DFT results

Compound; Space group; Method; Remark; Result; measured
NbMoIr2Co4; Cmmm; SevenNet-l3i5 (machine-learned potential); -; "shear modulus (Hill average) 72.70 GPa; Young's modulus (Hill average) 198.7 GPa; Poisson's ratio (Hill average) 0.366; longitudinal speed of sound in a polycrystal 5.173 km/s; transverse speed of sound in a polycrystal 2.374 km/s; elastic Debye temperature 338.6 K"; -
CaMg2MnSe4; Fmmm; MACE-MPA-0 (machine-learned potential); -; "shear modulus (Hill average) 34.06 GPa; Young's modulus (Hill average) 85.62 GPa; Poisson's ratio (Hill average) 0.257; longitudinal speed of sound in a polycrystal 4.921 km/s; transverse speed of sound in a polycrystal 2.815 km/s; elastic Debye temperature 331.4 K"; -
Rh4LiGaGe2; P4/mmm; PET-OMat-S (machine-learned potential); -; "shear modulus (Hill average) 60.60 GPa; Young's modulus (Hill average) 162.1 GPa; elastic constant C11 256.6 GPa; elastic constant C12 114.9 GPa; elastic constant C13 130.6 GPa; elastic constant C33 234.2 GPa"; -
In5Ga3N4As4; R3m; PET-MAD-S 1.6 (machine-learned potential); -; "shear modulus (Hill average) 35.72 GPa; Young's modulus (Hill average) 94.21 GPa; elastic constant C11 131.8 GPa; elastic constant C12 62.76 GPa; elastic constant C13 53.92 GPa; elastic constant C33 179.8 GPa"; -
Cs2KIrO6; Fm-3m; DFT (LDA); -; "shear modulus (Hill average) 27.29 GPa; Young's modulus (Hill average) 70.62 GPa; elastic constant C11 121.4 GPa; elastic constant C12 25.02 GPa; elastic constant C44 18.29 GPa"; -
CuPbF6; P-31c; SevenNet-0 (machine-learned potential); -; "shear modulus (Hill average) 18.19 GPa; Young's modulus (Hill average) 43.56 GPa; elastic constant C11 36.88 GPa; elastic constant C12 7.94 GPa; elastic constant C13 18.33 GPa; elastic constant C33 69.77 GPa"; -
CsCdCO3F; P-6m2; SevenNet-0+D3(BJ) (machine-learned potential); -; "shear modulus (Hill average) 16.37 GPa; Young's modulus (Hill average) 44.86 GPa; elastic constant C11 84.09 GPa; elastic constant C12 46.92 GPa; elastic constant C13 44.70 GPa; elastic constant C33 79.95 GPa"; -
MgTiIrAl; F-43m; PET-OMat-S (machine-learned potential); -; "shear modulus (Hill average) 68.07 GPa; Young's modulus (Hill average) 177.1 GPa; elastic constant C11 195.9 GPa; elastic constant C12 124.8 GPa; elastic constant C44 105.0 GPa; Poisson's ratio (Hill average) 0.301"; -
CoRh4; I4/m; SevenNet-0 (machine-learned potential); -; "shear modulus (Hill average) 66.63 GPa; Young's modulus (Hill average) 183.5 GPa; elastic constant C11 315.6 GPa; elastic constant C12 201.8 GPa; elastic constant C13 227.0 GPa; elastic constant C33 291.6 GPa"; -
K2PdS2; Cmc2_1; DFT-PBEsol; -; "shear modulus (Hill average) 14.40 GPa; Young's modulus (Hill average) 38.16 GPa; Poisson's ratio (Hill average) 0.325; longitudinal speed of sound in a polycrystal 4.045 km/s; transverse speed of sound in a polycrystal 2.059 km/s"; -
Sr2RuAuZn6; C2/m; PET-MAD-S 1.6 (machine-learned potential); doubtful; "shear modulus (Hill average) 17.47 GPa; Young's modulus (Hill average) 47.95 GPa; Poisson's ratio (Hill average) 0.373; longitudinal speed of sound in a polycrystal 3.633 km/s; transverse speed of sound in a polycrystal 1.636 km/s; elastic Debye temperature 196.0 K"; -
AgInTe2; P2_1; SevenNet-l3i5 (machine-learned potential); -; "shear modulus (Hill average) 10.38 GPa; Young's modulus (Hill average) 28.30 GPa; highest zone-centre vibration of the computed cell 174.6 cm⁻¹; energy relative to the Pna21 order 25.20 meV/atom; Poisson's ratio (Hill average) 0.363; longitudinal speed of sound in a polycrystal 2.926 km/s"; AgInTe2 (I-42d): longitudinal speed of sound = 3.125 km/s (polycrystal, 295 K, ultrasonic pulse-echo)